First-principles data

NaNbO3 (space group P4mm) / rSCAN / calculated smallest direct gap 3.080 eV; vs experiment: NaNbO3 (Pbcm): smallest direct gap 4.45 eV (295 K, spectroscopic ellipsometry)
Li3NbS3Se (space group R3m) / LAK / calculated smallest direct gap 3.426 eV